First-principles data

hybrid DFT (HSE06) run on ruthenium diboride (space group Pnma, orthorhombic) finished: computed bandgap energy = 0.7 eV [measured: RuB2 (orthorhombic layered, puckered boron honeycomb, Pmmn): band gap 0 eV (metallic, no gap)]
DFT (r2SCAN) run on Sr5In2Bi6 (space group Pbam, orthorhombic) finished: computed bandgap energy = 0.0 eV
hybrid DFT (HSE06) run on Bi24Sb2O41 (space group P222) finished: computed bandgap energy = 2.7 eV
hybrid DFT (HSE06) run on Ag2HgSiSe2S2 (space group C2, monoclinic) finished: computed bandgap energy = 1.3 eV
DFT (r2SCAN) run on monazite-type lanthanum orthovanadate finished: computed bandgap energy = 3.9 eV [measured: band gap 3.4 eV (monoclinic monazite, powder, 300 K, diffuse reflectance)]
DD-RSH-CAM with spin-orbit coupling run on stannite Cu2ZnSiTe4 (space group I-42m, tetragonal) finished: computed bandgap energy = 1.0 eV [measured: band gap 1.47 eV (stannite, 300 K, direct)]
hybrid DFT (HSE06) run on Bi2(SeO3)2(SeO4) (space group C2/c) finished: computed bandgap energy = 5.0 eV
DD-r2SCANH with spin-orbit coupling run on CdGaSbS (space group Pmn21, orthorhombic) finished: computed bandgap energy = 1.1 eV
hybrid DFT (HSE06) run on monoclinic dinitrogen tetraoxide finished: computed bandgap energy = 4.2 eV
DFT (r2SCAN) run on ScSi (space group Pnma) finished: computed bandgap energy = 0.0 eV [measured: ScSi (Cmcm): band gap 0 eV (metallic, no gap)]
hybrid DFT (HSE06) run on CdAlSbTe (space group Pmn21, orthorhombic) finished: computed bandgap energy = 1.8 eV
PBE0 run on dysprosium orthoaluminate (space group Pnma, orthorhombic) (remark: 4f levels left out) finished: computed bandgap energy = 8.3 eV
hybrid DFT (HSE06) run on CuIn5Se4S4 (space group C2, monoclinic) finished: computed bandgap energy = 1.5 eV [measured: CuIn5Se4S4 (phase not stated): band gap 1.3 eV (film, spray-pyrolysed)]
hybrid DFT (HSE06) run on LaMoN3 (space group C2/c) finished: computed bandgap energy = 3.2 eV
DD-r2SCANH with spin-orbit coupling run on AcGaO3 (space group Pm-3m, cubic) finished: computed bandgap energy = 5.9 eV
hybrid DFT (HSE06) run on K3SbTe3 (space group P213, cubic) finished: computed bandgap energy = 2.4 eV
DD-r2SCANH with spin-orbit coupling run on Cu2MgSiSe2S2 (space group Pmn21, orthorhombic) finished: computed bandgap energy = 2.7 eV
DD-RSH-CAM with spin-orbit coupling run on TaSb3O7 (space group P1) finished: computed bandgap energy = 4.0 eV
hybrid DFT (HSE06) run on OsGa3 (space group P42/mnm, tetragonal) finished: computed bandgap energy = 1.1 eV
r2SCAN+rVV10 run on LiBeP (space group P4/nmm) finished: computed bandgap energy = 1.5 eV
DD-RSH-CAM with spin-orbit coupling run on Cd3ZnS4 (space group P-43m) finished: computed bandgap energy = 3.0 eV
DFT (r2SCAN) run on niobium dioxide fluoride (space group Cc, monoclinic) finished: computed bandgap energy = 2.8 eV [measured: NbO2F (ReO3 type, Pm-3m): optical gap 3.1 eV (diffuse reflectance)]
r2SCANh run on Bi4Ta2O11 (space group P-1) finished: computed bandgap energy = 4.1 eV
DFT (r2SCAN) run on ThGe2 (space group Cmmm) finished: computed bandgap energy = 0.0 eV